With r2SCAN meta-GGA, we obtain for orthorhombic Rb2V2Br5Cl (space group No. 38) (remark: not the ground state) a V/N of 30.4 Å^3/atom.
When unstrained AgAlSe2 (I-42d) is measured, the volume is 23.83 Å³/atom (diffraction). Calculations on trigonal AgAlSe2 (space group No. 156) (uniaxial strain ε = +1.5% along [1-100]) with CHGNet 0.3.0 (machine-learned potential) (remark: doubtful: this method may have relaxed the cell to another structure than the given one) yield a V/N of 22.6 Å^3/atom.
With DFT (PBEsol), we obtain for triclinic AgSO4 (space group No. 2) ((010) biaxial strain, ε = +1.5%) a V/N of 14.3 Å^3/atom.
With DFT (PBEsol), we obtain for tetragonal Ga2SiS (space group No. 122) a V/N of 21.3 Å^3/atom.
Calculations on trigonal In3AlAs2P2 (space group No. 156) with PET-OMat-S (machine-learned potential) yield a V/N of 26.4 Å^3/atom.
Calculations on tetragonal PdCuSn4 (space group No. 123) with r2SCAN meta-GGA yield a V/N of 22.4 Å^3/atom.
Calculations on In3Al2PSb4 (space group R3m) (+3% biaxial strain in the (0001) plane) with DFT (PBEsol) yield a V/N of 31.7 Å^3/atom.
Calculations on tetragonal TiPtNiZn (space group No. 119) (uniaxial strain ε = -0.75% along [100]) with SevenNet-0 (machine-learned potential) yield a V/N of 14.0 Å^3/atom.
With DFT (PBEsol), we obtain for trigonal LiInSb (space group No. 164) a V/N of 27.1 Å^3/atom.
Measurements on unstrained Al2Se3 (Cc) find a volume of 24.63 Å³/atom (diffraction). Calculations on monoclinic Al2Se3 (space group No. 9) ((001) biaxial strain, ε = -1%) with HSE06 hybrid DFT yield a V/N of 25.0 Å^3/atom.
With PET-OMAD-S (machine-learned potential), we obtain for cubic CaAu2In (space group No. 225) a V/N of 20.5 Å^3/atom.
Experimentally, HgBr2 (Cmc21) has a volume of 32.73 Å³/atom (diffraction). Calculations on trigonal HgBr2 (space group No. 156) with r2SCAN+rVV10 yield a V/N of 29.3 Å^3/atom.
With SevenNet-l3i5 (machine-learned potential), we obtain for tetragonal AgBS2 (space group No. 122) a V/N of 16.4 Å^3/atom.
With DFT-LDA, we obtain for tetragonal MoRuAl (space group No. 107) a V/N of 13.7 Å^3/atom.
With DFT-LDA, we obtain for tetragonal ZrNbW2Ge2 (space group No. 99) a V/N of 16.4 Å^3/atom.
With DFT (PBEsol), we obtain for cubic Cu3Ni (space group No. 225) a V/N of 11.1 Å^3/atom.
Calculations on monoclinic Cs2Ga2SeTe3 (space group No. 5) with DFT-LDA yield a V/N of 35.0 Å^3/atom.
Calculations on monoclinic Sc8S5O7 (space group No. 5) with MACE-MPA-0 (machine-learned potential) yield a V/N of 16.3 Å^3/atom.
Calculations on Cs4Si2AsP3 (space group Cm) with DFT (PBEsol) yield a V/N of 32.7 Å^3/atom.
As measured, unstrained Y2C (R-3m) has a volume of 22.71 Å³/atom (diffraction). With r2SCAN meta-GGA, we obtain for Y2C electride (space group No. 166) ((0001) biaxial strain, ε = +1.6%) a V/N of 23.8 Å^3/atom.
With DFT (PBEsol), we obtain for tetragonal LaAu2Zn2 (space group No. 139) a V/N of 20.3 Å^3/atom.
With PBEsol+D3(BJ), we obtain for monoclinic Li2CuGaF6 (space group No. 12) a V/N of 11.1 Å^3/atom.
With MACE-MPA-0 (machine-learned potential), we obtain for tetragonal MgCd4O5 (space group No. 82) (uniaxial strain ε = -2.25% along [001]) a V/N of 15.9 Å^3/atom.
With DFT-LDA, we obtain for MgZn2SSe2 (space group Imm2) a V/N of 22.3 Å^3/atom.